First-principles data

crystal  symmetry  system  method  remark  result  lab value
SrLaPd₂  P4/mmm  -  PBEsol  -  elastic stiffness c33 95.05 GPa; elastic stiffness c44 15.97 GPa; orientationally averaged unscreened plasma frequency 4.274 eV; unscreened plasma energy in the basal plane 4.351 eV; unscreened plasma frequency along c 4.115 eV; directionally averaged resistivity–mean free path product 17.10 10⁻¹⁶ Ω m²  -
In2O3  C2/m  +3% uniaxial strain along [100]  PBEsol  -  strain energy 3.317 meV atom⁻¹; σ (uniaxial, tension positive) 2.862 GPa  -
BaSnO₃  C2/m  with the lattice vectors of PbSnO₃  r2SCAN+rVV10  -  average nearest-neighbor distance ⟨dNN⟩ 2.103 angstrom; average nearest-neighbor distance at the 3-coordinate Ba site 2.480 angstrom  -
MgIr₃  Imm2  12 GPa  LDA  -  atomic volume 13.5 Å^3/atom  -
antiperovskite Sc₃SnC  -  -  optB88-vdW  -  near-Fermi-level density of states (DOS, window half-width ≈ 0.2 eV) 0.508 states/eV per atom  -
TaMn₄Pt  F4̄3m  -  PBEsol  without LO-TO splitting  highest-frequency Γ mode without LO–TO splitting 354 cm^-1  -
TaNi2As2  P-3m1  -  LDA  -  atomic volume 14.6 Å^3/atom  -
BeHg₃S₄  I4̄2m  -  HSE06  -  lowest q = 0 optical phonon frequency ν_opt (minus sign if imaginary) 34.19 cm^-1  -
TaW₃CN₃  Pmm2  -  r2SCAN  -  electrical resistivity at 300 K 28.7 μΩ·cm  -
Zr₂Pd  Fmmm  -  PBEsol  -  near-Fermi-level density of states (DOS, window half-width ≈ 0.4 eV) 0.708 states/eV per atom  -
AgCu₂SbTe₄  I4̄2m  biaxially strained by +1.5% in the (110) plane, cell otherwise fixed  HSE06  doubtful  calculated Eg^dir 0.277 eV  -
tetradymite (Bi2Te2S)  R-3m  -  evGW0@r2SCAN  -  calculated Eg^dir 0.743 eV  band gap 0.22 eV (polycrystal, from the Seebeck coefficient against temperature)